When a sheet of VMoSeTe3 (+2.4% biaxial strain in its plane) is calculated with DFT (PBEsol), the average DOS within approximately ±0.2 eV of the Fermi level is 0.595 states/eV per atom, the spin polarization P close to the Fermi level is -10.91 %, the maximum site-projected spin moment is 0.501 μ_B, the E$_{strained}$ − E$_{unstrained}$ is 10.51 meV/atom and the average in-plane stress (tensile positive) is 2.008 N/m.
We ran DFT (PBE) on WC-type niobium nitride and found that its lattice constant a is 2.960 Å, its c is 2.881 Å, its mass density is 8.123 g/cc, its mean distance to the closest neighbouring atom is 2.235 Å and its shortest interatomic distance involving Nb is 2.235 Å. Measurements on it find a = 2.95, c = 2.772 Å (WC type, N-deficient, NbN0.80-NbN0.90). Measurements on NbN (B1 (NaCl), Fm-3m) find a density of 8.43 g/cm³.
We ran AM05 on CaCu5-type LaCo5 in P6/mmm (remark: doubtful) and found that its average DOS within approximately ±0.2 eV of the Fermi level is 1.587 states/eV per atom.
We ran DFT (PBEsol) on TlGeBrI2 in Cm (on the lattice of CsGeBrI2) and found that its mean distance to the closest neighbouring atom is 2.766 Å and its average Tl-site bond length (12 nearest neighbors) is 4.038 Å.
We ran DFT (PBEsol) on Cs₂WBr₃I₃ in R3m and found that its ΔH$_{f}$ is -1.1 eV per atom.
We ran DFT (PBEsol) on orthorhombic In$_{2}$GaSb$_{3}$ in Imm2, #44 and found that its mean atomic volume is 32 Å3/atom.
We ran HSE06@PBE on α-quartz silica (+1% biaxial strain parallel to (0001)) and found that its calculated band gap is 7.5 eV. When unstrained SiO2 (quartz, P3121) is measured, the band gap is 9.0 eV (approximate).
We ran PET-OMat-S (machine-learned potential) on cubic Ta$_{3}$TiB$_{4}$ in Pm-3m, #221 and found that its bulk elastic modulus is 227 GPa.
We ran DFT (PBE) on rhombohedral FeCoNi$_{2}$ in R3m, #160 and found that its net spin moment is 1.4 Bohr magnetons per atom.
We ran PBE+D3(BJ) on γ-indium monoselenide (under uniaxial strain of -1.6% in the [11-20] direction) and found that its hole effective mass (harmonic mean over directions) is 0.128 mₑ, its E$_{strained}$ − E$_{unstrained}$ is 1.291 meV/atom and its applied uniaxial stress (σ > 0 for tension) is -0.891 GPa. As measured, unstrained InSe (3-layer polytype, R3m) has a hole mass of 0.73 m_e (in the basal plane, photoluminescence of acceptor levels).
We ran TPSS on orthorhombic Ni$_{3}$Cu$_{3}$Sn$_{2}$ in Pmm2, #25 (-1% biaxial strain parallel to (001)) and found that its average DOS within approximately ±0.2 eV of the Fermi level is 0.536 states/eV per atom.
When orthorhombic LuEu$_{2}$Ge$_{3}$ in Fddd, #70 is calculated with PBE+U, the ΔH$_{f}$ is -0.4 eV per atom.
We ran r2SCAN meta-GGA on ThPt2Si2 in I4/mmm and found that its average DOS within approximately ±0.2 eV of the Fermi level is 0.451 states/eV per atom.
We ran HSE06@PBE on BiTeCl in P63mc (+2% biaxial strain in the (0001) plane) and found that its calculated band gap is 1.5 eV. In experiments on BiTeCl (P63mc), the band gap is 0.77 eV (an absorption edge that doping may raise slightly, at 5 K, by infrared transmission, on thin flakes).
When orthorhombic BaGe (barium monogermanide) in Cmcm, #63 is calculated with PET-MAD-S 1.6 (machine-learned potential), the mean atomic volume is 33 Å3/atom. Experimentally, BaGe (Cmcm) has a volume of 32.45 Å³/atom (diffraction).
We ran SevenNet-0 (machine-learned potential) on orthorhombic In$_{3}$Sn$_{2}$ in Fmmm, #69 (remark: doubtful: it relaxed to a cell whose proportions differ from the given one's by over 8%) and found that its ΔH$_{f}$ is 0.0 eV per atom.
We ran r2SCAN meta-GGA on zinc-blende mercury telluride and found that its mean atomic volume is 36 Å3/atom. Measurements on it find a volume of 34.01 Å³/atom (diffraction).
When rhombohedral ordered Mg$_{0.8}$Zn$_{0.2}$O in R-3m, #166 (+1.5% biaxial strain parallel to (10-10)) is calculated with DFT (PBE), the electron band mass is 0.34 mₑ.
We ran rSCAN on tetragonal FeNiZnSn in P4mm, #99 and found that its average DOS within approximately ±0.2 eV of the Fermi level is 0.528 states/eV per atom, its average Fermi velocity is 3.572 10⁵ m/s, its spin polarization P close to the Fermi level is -42.71 % and its maximum site-projected spin moment is 2.843 μ_B.
We ran DFT (PBEsol) on orthorhombic ordered FeSn$_{0.25}$Ge$_{1.75}$ in Amm2, #38 (+2% biaxial strain parallel to (100)) and found that its mean atomic volume is 15 Å3/atom.
When Ti2NbCo8Cu in Pmm2 (+1% biaxial strain in the (001) plane) is calculated with r2SCAN meta-GGA, the d$_{max}$ from Co to its first coordination shell is 2.747 Å and the out-of-plane strain normal to (001) is -0.939 %.
When trigonal TiSiC$_{2}$ in P3m1, #156 is calculated with DFT (PBEsol), the mean atomic volume is 12 Å3/atom.
When wurtzite zinc oxide is calculated with DFT (PBE), the mean atomic volume is 12 Å3/atom. In experiments on ZnO (P63mc), the volume is 11.90 Å³/atom (293 K, diffraction).
When hexagonal ordered W$_{0.5}$Mo$_{0.5}$SeTe in P-6m2, #187 is calculated with HSE06 hybrid DFT, the calculated minimum vertical band gap is 0.716 eV.